Calculated properties

crystal; space group; functional; remark; result; lab value
YZr2Rh; P4mm; MACE-MPA-0 (machine-learned potential); -; bulk modulus 80 GPa; -
K2ZnSe2; Ibam; r2SCAN; -; average volume per atom 29.4 Å^3/atom; -
AuInTe2; P1; PET-OMAD-S (machine-learned potential); -; average volume per atom 29.6 Å^3/atom; -
ordered Hf0.5Ti0.5Te3; Pm; rVV10; -; average nearest-neighbor distance at the 8-coordinate Hf site 3.036 Å; -
In2Ga4Sb5P; Cm; r2SCAN; -; InGa2P3–InGa2Sb3 mixing energy (Cmc21 endmembers as reference) 31.76 meV/atom; -
Al2NP; Pmc2_1; PBEsol; -; lowest ω_opt(Γ) (< 0 if imaginary) 130.2 cm-1; -
CaLaNO; R3m; mBJ; -; electron band mass 0.81 mₑ; -
pyrophyllite dehydroxylate (Al2Si4O11); -; rVV10; -; lowest ω_opt(Γ) (< 0 if imaginary) 72.28 cm-1; -
Sr4Ti3O10; I4/mmm; r2SCAN; -; "mean clamped-ion dielectric constant 5.095; static refractive index n(0) averaged over directions 2.257; birefringence Δn (ne − no) -0.039"; electronic permittivity 4.7 (powder, infrared reflectivity fit)
YV2Ge2; I4/mmm; PBEsol; doubtful; c-axis Drude plasma frequency 2.370 eV; -
ordered AlAs0.2Sb0.8; R3m; PBEsol; without LO-TO splitting; ω_max(Γ) 353 cm-1; -
HfW3B4; Pmm2; GAM; -; electronic density of states near the Fermi level (within about 0.2 eV) 0.325 states/eV per atom; -